First-principles data

- gray arsenic in R$\bar{3}$m, uniaxially strained by -3% along [11$\bar{2}$0]: DFT-LDA volume per atom 20 Å^3/atom; vs measured: unstrained As (R-3m): volume = 21.30 Å³/atom (4 K, diffraction)
- As$_3$S$_2$SbSe$_4$ in Cm: r2SCAN+D3(BJ) volume per atom 24 Å^3/atom
- 6H-SiC in P63mc, +0.8% biaxial strain in the (0001) plane: PET-OMat-S (machine-learned potential) average κ$_L$ at room temperature 278.0 W m-1 K-1, 300 K lattice thermal conductivity (LTC) transverse to the c axis 308.0 W m-1 K-1, c-axis component of the lattice thermal conductivity tensor at room temperature 218.2 W m-1 K-1, lattice thermal conductivity (κ$_{xx}$ + κ$_{yy}$ + κ$_{zz}$)/3 at room temperature with one isotope per element 309.5 W m-1 K-1; vs measured: unstrained SiC (6H, P63mc): thermal conductivity = 4.9 W/(cm K) (298 K), thermal conductivity = 4.9 W/(cm K) (in the basal plane, 298 K), thermal conductivity = 273 W/(m K) (single crystal, along c, 300 K, semi-insulating)
- GeSn2 in P3m1, +3% uniaxial strain along [0001]: r2SCAN meta-GGA volume per atom 32 Å^3/atom
- WRh2Ni in I4/mmm: GGA-PBEsol volume per atom 13 Å^3/atom
- Li4SSe in P4/mmm: PET-MAD-S 1.6 (machine-learned potential) (remark: without LO-TO splitting) highest optical phonon frequency at Γ 479 cm^-1
- B$_4$MgSc in Pmma, superlattice, 2/2 stacking: PET-MAD-S 1.6 (machine-learned potential) formation energy per atom -0.6 eV atom⁻¹
- Cu$_5$Sn in R32: r2SCAN meta-GGA formation energy per atom 0.0 eV atom⁻¹